DFT results

1. Ni2LaSi2 in I4/mmm, tetragonal: DFT-PBEsol crystal density 6.535 g/cm³, average nearest-neighbor distance 2.488 Å, cell parameter a 4.077 Å, lattice parameter c 9.554 Å, average Si-site bond length (5 nearest neighbors) 2.368 Å; vs experimental value: a = 4.112, c = 9.712 Å (polycrystal, Guinier powder X-ray diffraction)
2. CSi2 in P3m1, trigonal: DFT-PBEsol crystal density 2.983 g/cm³, average nearest-neighbor distance 1.961 Å, cell parameter a 3.190 Å, lattice parameter c 8.610 Å, average C-site bond length (4 nearest neighbors) 1.923 Å
3. ZrTaC2 in I41/amd, tetragonal: DFT-PBEsol crystal density 10.48 g/cm³, average nearest-neighbor distance 2.248 Å, cell parameter a 4.541 Å, lattice parameter c 9.100 Å, average Ta-site bond length (6 nearest neighbors) 2.260 Å
4. Ni2YSi2 in I4/mmm, tetragonal: DFT-PBEsol crystal density 5.986 g/cm³, average nearest-neighbor distance 2.429 Å, cell parameter a 3.929 Å, lattice parameter c 9.434 Å, average Ni-site bond length (4 nearest neighbors) 2.279 Å; vs experimental value: a = 3.955, c = 9.568 Å (powder, X-ray diffraction)
5. ordered Si0.75Ge0.25O2 in Immm, orthorhombic: DFT-PBEsol crystal density 4.780 g/cm³, average nearest-neighbor distance 1.781 Å, cell parameter a 5.472 Å, lattice constant b 5.991 Å, lattice parameter c 6.038 Å, average nearest-neighbor distance around Ge (CN = 6) 1.867 Å
6. AlGa2Sb3 in I-4m2, tetragonal: DFT-PBEsol crystal density 5.105 g/cm³, average nearest-neighbor distance 2.653 Å, cell parameter a 4.343 Å, lattice parameter c 18.34 Å, average Sb-site bond length (4 nearest neighbors) 2.655 Å
7. VInBa2O6 in Fm-3m, cubic: DFT (r2SCAN) crystal density 6.647 g/cm³, average nearest-neighbor distance 2.118 Å, cell parameter a 8.123 Å, average V-site bond length (6 nearest neighbors) 1.894 Å
8. RuPdGe in F-43m, cubic: DFT-PBEsol crystal density 9.931 g/cm³, average nearest-neighbor distance 2.478 Å, cell parameter a 5.722 Å, average Ru-site bond length (10 nearest neighbors) 2.708 Å
9. Zn4TeO3 in P-43m, cubic: DFT-PBEsol crystal density 6.036 g/cm³, average nearest-neighbor distance 2.103 Å, cell parameter a 4.936 Å, average nearest-neighbor distance around Te (CN = 4) 2.460 Å, average nearest-neighbor distance around O (CN = 4) 2.052 Å
10. PtHfSi in Pnma, orthorhombic: DFT-PBEsol crystal density 14.12 g/cm³, average nearest-neighbor distance 2.546 Å, cell parameter a 6.519 Å, lattice constant b 3.867 Å, lattice parameter c 7.496 Å, average Pt-site bond length (12 nearest neighbors) 2.808 Å; vs experimental value: a = 6.55, b = 3.881, c = 7.505 Å (quoted from experiment, on the paper's own axes)
11. WAs2 in C2/m, monoclinic: DFT-PBEsol crystal density 11.04 g/cm³, average nearest-neighbor distance 2.540 Å, cell parameter a 9.073 Å, lattice constant b 3.303 Å, lattice parameter c 7.673 Å, angle between the a and c axes of the conventional cell 119.2 deg; vs experimental value: a = 9.079, b = 3.318, c = 7.692 Å (on the paper's own axes)
12. CrC2 in P6222: DFT-PBEsol crystal density 6.041 g/cm³, average nearest-neighbor distance 1.978 Å, cell parameter a 3.791 Å, lattice parameter c 5.038 Å, average C-site bond length (10 nearest neighbors) 2.112 Å
13. rock-salt ScSe in Fm-3m: DFT-PBEsol crystal density 5.225 g/cm³, average nearest-neighbor distance 2.700 Å, cell parameter a 5.401 Å, average Sc-site bond length (6 nearest neighbors) 2.700 Å; vs experimental value: a = 5.398 Å (NaCl type, 298 K)
14. ordered Nb0.5Ta0.5W in P4/mmm, tetragonal: DFT-PBEsol crystal density 16.15 g/cm³, average nearest-neighbor distance 2.777 Å, cell parameter a 4.538 Å, lattice parameter c 3.203 Å, average Nb-site bond length (8 nearest neighbors) 2.777 Å
15. LiNiH2 in P4/mmm: DFT-PBEsol crystal density 4.537 g/cm³, average nearest-neighbor distance 1.816 Å, average nearest-neighbor distance around Ni (CN = 6) 1.836 Å, average nearest-neighbor distance around Li (CN = 6) 1.836 Å
16. InBP2 in P3m1, trigonal: DFT-PBEsol crystal density 4.398 g/cm³, average nearest-neighbor distance 2.123 Å, cell parameter a 3.600 Å, lattice parameter c 6.311 Å, average B-site bond length (4 nearest neighbors) 2.108 Å
17. A15 RhNb3: DFT (r2SCAN) crystal density 9.291 g/cm³, average nearest-neighbor distance 2.650 Å, cell parameter a 5.148 Å, average Rh-site bond length (12 nearest neighbors) 2.878 Å; vs experimental value: a = 5.132 Å
18. Ru2Ti in Cmmm, orthorhombic: DFT-PBEsol crystal density 9.861 g/cm³, average nearest-neighbor distance 2.625 Å, cell parameter a 3.855 Å, lattice constant b 11.79 Å, lattice parameter c 3.706 Å, average Ru-site bond length (12 nearest neighbors) 2.701 Å
19. L1₂-ordered Pt3Ag: DFT-PBEsol crystal density 18.85 g/cm³, average nearest-neighbor distance 2.785 Å, cell parameter a 3.938 Å, average Pt-site bond length (12 nearest neighbors) 2.785 Å; vs experimental value: a = 3.9 Å (AuCu3 I type (L1_2))
20. Ca2Pd2Mg in Immm: DFT-PBEsol crystal density 4.772 g/cm³, average nearest-neighbor distance 2.815 Å, cell parameter a 4.305 Å, lattice constant b 5.829 Å, lattice parameter c 8.800 Å, average Mg-site bond length (4 nearest neighbors) 2.650 Å
21. cubic SrF2: DFT-PBEsol crystal density 4.356 g/cm³, average nearest-neighbor distance 2.496 Å, cell parameter a 5.765 Å, average Sr-site bond length (8 nearest neighbors) 2.496 Å; vs experimental value: density = 4.24 g/cm³ (fluorite), a = 5.8 Å (300 K)
22. rock-salt RbI: DFT-PBEsol crystal density 3.627 g/cm³, average nearest-neighbor distance 3.650 Å, cell parameter a 7.299 Å, average Rb-site bond length (6 nearest neighbors) 3.650 Å; vs experimental value: density = 3.55 g/cm³ (cubic, 298 K), a = 7.33 Å (rock salt, 298 K)
23. SnZnLu in F-43m, cubic: DFT-PBEsol crystal density 8.969 g/cm³, average nearest-neighbor distance 2.784 Å, cell parameter a 6.431 Å, average Zn-site bond length (8 nearest neighbors) 2.784 Å
24. ZnCd2Ge in F-43m, cubic: DFT-PBEsol crystal density 7.761 g/cm³, average nearest-neighbor distance 2.932 Å, cell parameter a 6.772 Å, average Cd-site bond length (8 nearest neighbors) 2.932 Å